Computed values

compound & symmetry & case & method & remark & result & lab value \\
\hline
La2CrNiO6 & Fm-3m & - & r²SCAN & - & ΔHf -2.82 eV atom⁻¹ & - \\
Cd3Sn2ZnO6 & P4mm & - & rVV10 & - & computed VBM–CBM gap 0.00 eV & - \\
hexagonal zinc monosulfide & - & - & SevenNet-0 (machine-learned potential) & without LO-TO splitting & highest-frequency Γ mode without LO–TO splitting 297 cm-1 & ZnS (F-43m): highest zone-centre phonon = 276.9 cm⁻¹ (inelastic neutron scattering at room temperature) \\
α-BeCl2 & Ibam & - & DFT-LDA & - & cell volume per atom 20.2 Å^3/atom & volume = 22.58 Å³/atom (diffraction) \\
GaSnB2 & R-3m, rhombohedral & at 7.5 GPa & GGA-PBE & - & DOS within ~0.2 eV of EF 0.376 states/eV per atom; Fermi velocity averaged over the Fermi surface 11.76 10⁵ m/s & - \\
Cd3Mg5 & Pmm2 & - & revPBE+D3 & - & DOS within ~0.2 eV of EF 0.329 states/eV per atom & - \\
Ge2BiSbS5 & R3m, rhombohedral & - & optB88-vdW & - & ΔHf -0.38 eV atom⁻¹ & - \\
HfTi3O8 & Pmm2 & - & GGA-PBE & - & ΔHf -3.10 eV atom⁻¹ & - \\
indium(II) selenide (InSe) & P63/mmc, hexagonal & - & GGA-PBEsol & - & cell volume per atom 24.7 Å^3/atom & - \\
Ga4AlSbAs4 & I-4m2, tetragonal & - & r²SCAN+D3(BJ) & - & cell volume per atom 23.6 Å^3/atom & - \\
ordered K0.5Na1.5Ga3 & I4mm, tetragonal & at 4.5 GPa & r²SCAN & - & volume change -10.82 % & - \\
RuNi & R-3m, rhombohedral & - & PET-OMat-S (machine-learned potential) & - & ΔHf 0.17 eV atom⁻¹ & - \\
δ′-NbN & P63/mmc & +2% uniaxial strain along [0001] & PET-OMAD-S (machine-learned potential) & - & strain energy per atom 5.606 meV atom⁻¹; stress along the uniaxial loading direction (positive for tension) 9.014 GPa & - \\
TaNbMo2C2 & P3m1, trigonal & - & GGA-PBEsol & - & ρλ figure of merit for c-axis transport 10.44 10⁻¹⁶ Ω m² & - \\
CSi3 & P21/m & - & GGA-PBEsol & - & density 2.658 g/cm3; average distance from each atom to its closest neighbor 2.012 Å; unit-cell edge length a 5.773 Å; cell parameter along the b axis 3.521 Å; c-axis lattice parameter 5.919 Å; β (conventional cell) 90.84 deg & - \\
HfWVC3 & P-3m1, trigonal & - & GGA-PBE & - & unit-cell edge length a 3.108 Å; c-axis lattice parameter 15.23 Å; density 11.71 g/cm3; average distance from each atom to its closest neighbor 2.176 Å; distance from carbon to the closest atom in its first coordination shell 2.116 Å; longest center-to-vertex distance in the C coordination polyhedron 2.279 Å & - \\